LiRuSe3 [R-3] by r2SCAN+rVV10 => D(E) averaged from about 0.2 eV below to about 0.2 eV above EF 0.756 states/eV per atom
C₆H₆Cl₆FeO₉Ru₂ [P1̄, #2], external pressure of 1 GPa by optB88-vdW => magnetization M 0.13 μ_B/atom
Nb2VReS8 [Imm2] by HISS+SOC => calculated band gap Eg 0.00 eV
yttrium scandium thallium selenide (YScTl₂Se₄) [P1, #1] by PBEsol => V/N 26.3 Å^3/atom
C₃H₅Br₅NNb [Pna2₁, #33] by LDA (remark: doubtful) => conduction-band effective mass 3.15 m0
hexachlorobenzene (C₆Cl₆) by r2SCAN+D3(BJ)-ATM (remark: doubtful) => hole effective mass mh* harmonically averaged over directions 3.082 m0
UPSe [P4/nmm, #129], +2.4% strain along the [001] axis, no transverse cell relaxation by rMS-RPBEl => D(E) averaged from about 0.2 eV below to about 0.2 eV above EF 1.811 states/eV per atom, spin polarization near EF 84.73 %, largest local magnetic moment (spin contribution) 2.140 μB [experiment: unstrained UPSe (P4/nmm): ordered moment = 1.35 μB (for U, 4 K, neutron powder diffraction)]
VMnIrRh [Pmmm], +4.5% biaxial strain in the (001) plane, other dimensions held by PBEsol (remark: doubtful) => average nearest-neighbor distance ⟨dNN⟩ 2.677 angstrom, min. Mn–1NN distance 2.677 angstrom, distance from manganese to the furthest atom in its first coordination sphere 2.731 angstrom
scandium gallium nitride (Sc₅Ga₃N₈) [C222, #21] by PBEsol (remark: doubtful) => conduction-band effective mass 0.38 m0
BiSb₃S₂Se₂Te₂ [Pm, #6], -1.2% uniaxial deformation along [100] by HSE06+D3 => distance from selenium to the furthest atom in its first coordination sphere 3.063 angstrom, strain averaged over the two transverse directions 0.373 %
C₈H₁₂O₄ [P1̄, #2], external pressure of 2 GPa by TASK (remark: doubtful) => conduction-band effective mass 3.94 m0
C₆H₁₁NO₅ [P1, #1] by rVV10 => V/N 8.1 Å^3/atom [experiment: volume = 8.15 Å³/atom (150 K, diffraction)]
C₈H₈N₂O₂ [C2/c, #15] by HISS => calculated Eg (direct) 3.951 eV
Ca₅Pt₄ intermetallic [C2/m, #12], (001) biaxial strain, ε = +1.5% by LDA (remark: doubtful: the k-mesh, or the interpolation on it, may be too coarse) => D(E) averaged from about 0.2 eV below to about 0.2 eV above EF 0.282 states/eV per atom
gadolinium silver oxide (GdAgO₂) [R3̄m, #166] by PBEsol => density ρ 7.326 g cm⁻³, average nearest-neighbor distance ⟨dNN⟩ 2.096 angstrom, lattice parameter a 3.564 angstrom, lattice constant c 18.37 angstrom, avg. NN distance at the Ag site (2 neighbors) 2.027 angstrom
Zr₅Cu₃ intermetallic [P4/mmm, #123], (001) biaxial strain, ε = +0.5% by r²SCAN => lattice parameter a 3.225 angstrom, lattice constant c 14.51 angstrom, density ρ 7.117 g cm⁻³, average nearest-neighbor distance ⟨dNN⟩ 2.845 angstrom, min. Zr–1NN distance 2.818 angstrom, distance from zirconium to the furthest atom in its first coordination sphere 3.448 angstrom